{"formula": "XeF4", "sg": "I4/m, no. 87", "xc": "PBEsol+D3(BJ)", "atomic volume [Å³ per atom]": 15.9}
{"formula": "Ga4NP2As", "sg": "Pmm2, no. 25", "xc": "GFN1-xTB (tight binding)", "atomic volume [Å³ per atom]": 20.2}
{"formula": "In3GaAl2As6", "sg": "Cm", "xc": "TPSS", "atomic volume [Å³ per atom]": 26.0}
{"formula": "CsPbI3", "sg": "Cmcm", "lab value": "CsPbI3 (Pnma): volume = 44.51 Å³/atom (295 K, diffraction)", "xc": "r2SCAN", "atomic volume [Å³ per atom]": 47.0}
{"formula": "RbH2I", "sg": "Pmmn, no. 59", "xc": "rev-vdW-DF2", "remark": "doubtful", "atomic volume [Å³ per atom]": 28.8}
{"formula": "C4H12F4O2Se2Sn2", "sg": "P-1, no. 2", "case": "-2.4% [100] uniaxial strain", "xc": "rVV10", "atomic volume [Å³ per atom]": 11.8}
{"formula": "InGaZnO4", "sg": "R3m", "case": "+3% biaxial strain in the (11-20) plane", "xc": "r2SCAN", "atomic volume [Å³ per atom]": 12.1}
{"formula": "Mg2ZrTiN4", "sg": "P2/m", "xc": "r2SCAN", "atomic volume [Å³ per atom]": 10.6}
{"formula": "intermetallic MnRu5Co6", "sg": "Cmmm, no. 65", "xc": "PET-OMat-S (machine-learned potential)", "atomic volume [Å³ per atom]": 12.0}
{"formula": "Ba3Ag3Cd2GaGe6", "sg": "F222, no. 22", "xc": "PET-OMat-S (machine-learned potential)", "atomic volume [Å³ per atom]": 24.3}
{"formula": "nickel zirconium oxide (NiZrO3)", "sg": "R-3, no. 148", "xc": "MACE-MPA-0 (machine-learned potential)", "atomic volume [Å³ per atom]": 11.8}
{"formula": "magnesium copper gold germanide (Mg8Cu5AuGe2)", "sg": "C2/m, no. 12", "case": "under 2 GPa", "xc": "BEEF-vdW", "atomic volume [Å³ per atom]": 16.6}
{"formula": "C40H24S2", "sg": "P-1, no. 2", "case": "under 1 GPa", "lab value": "C40H24S2 (P-1) at ambient pressure: volume = 10.57 Å³/atom (200 K, diffraction)", "xc": "r2SCAN+D3(BJ)", "atomic volume [Å³ per atom]": 9.4}
{"formula": "Hf3Ti2Se9Te", "sg": "P3m1", "case": "-3% uniaxial strain along [11-20]", "xc": "rev-vdW-DF2", "atomic volume [Å³ per atom]": 23.6}
{"formula": "intermetallic Ta2Pb", "sg": "I4/mmm, no. 139", "xc": "PBEsol", "atomic volume [Å³ per atom]": 19.4}
{"formula": "PtIrGeSi", "sg": "Pm, no. 6", "xc": "BLYP", "atomic volume [Å³ per atom]": 16.8}
{"formula": "lead magnesium tin sulfide (PbMgSnS3)", "sg": "P3m1, no. 156", "xc": "PET-OMAD-S (machine-learned potential)", "atomic volume [Å³ per atom]": 22.2}
{"formula": "Sc2FeGa4Sn2", "sg": "I4/mmm", "case": "+0.75% biaxial strain in the (001) plane", "xc": "LDA", "atomic volume [Å³ per atom]": 18.0}
{"formula": "SiO2", "sg": "P6322", "lab value": "SiO2 (P3121): volume = 12.62 Å³/atom (diffraction)", "xc": "PBEsol", "atomic volume [Å³ per atom]": 16.0}
{"formula": "La4SbS7", "sg": "P-4m2", "xc": "HSE06", "atomic volume [Å³ per atom]": 23.5}
{"formula": "CrAsS4", "sg": "C2/m, no. 12", "case": "C2 before optimization", "xc": "r2SCAN+rVV10", "atomic volume [Å³ per atom]": 21.0}
{"formula": "anatase (TiO2)", "case": "biaxially strained by -2% in the (001) plane", "lab value": "unstrained TiO2 (I41/amd): volume = 11.35 Å³/atom (298 K, diffraction)", "xc": "PBEsol+U", "atomic volume [Å³ per atom]": 11.5}
{"formula": "ReSTe", "sg": "Cm", "lab value": "ReSTe (F-43m): volume = 21.19 Å³/atom (diffraction)", "xc": "r2SCAN+rVV10", "atomic volume [Å³ per atom]": 21.6}
{"formula": "Cd6S2Se3Te", "sg": "Pm, no. 6", "xc": "PBEsol", "atomic volume [Å³ per atom]": 27.9}
{"formula": "BeCu2SiS4", "sg": "Aem2, no. 39", "xc": "r2SCAN+D3(BJ)", "atomic volume [Å³ per atom]": 16.3}
{"formula": "KBrF6", "sg": "R-3m", "xc": "r2SCAN", "atomic volume [Å³ per atom]": 15.9}
{"formula": "Y8C2BiPb3", "sg": "Amm2", "case": "+1.6% biaxial strain in the (001) plane", "xc": "PET-MAD-S 1.6 (machine-learned potential)", "atomic volume [Å³ per atom]": 27.2}
{"formula": "intermetallic IrRh2CoAl4", "sg": "R-3m, no. 166", "xc": "PBEsol", "atomic volume [Å³ per atom]": 12.8}
{"formula": "niobium chromium nitride (NbCrN)", "sg": "P4/nmm, no. 129", "case": "-0.5% [110] uniaxial strain", "lab value": "unstrained NbCrN (P4/nmm): volume = 11.36 Å³/atom (diffraction)", "xc": "r2SCAN", "atomic volume [Å³ per atom]": 11.0}
{"formula": "IrSn2", "sg": "Fm-3m", "case": "-0.8% biaxial strain in the (001) plane", "lab value": "unstrained IrSn2 (Fm-3m): volume = 21.22 Å³/atom (diffraction)", "xc": "PET-MAD-S 1.6 (machine-learned potential)", "atomic volume [Å³ per atom]": 21.4}
{"formula": "HfZrTi2S4Se4", "sg": "C2/m, no. 12", "case": "under 3 GPa", "xc": "HSE06+D3(BJ)", "atomic volume [Å³ per atom]": 19.6}
{"formula": "zinc mercury telluride (Zn2Hg3Te5)", "sg": "I-4m2, no. 119", "xc": "PET-OMat-S+D3(BJ) (machine-learned potential)", "atomic volume [Å³ per atom]": 32.2}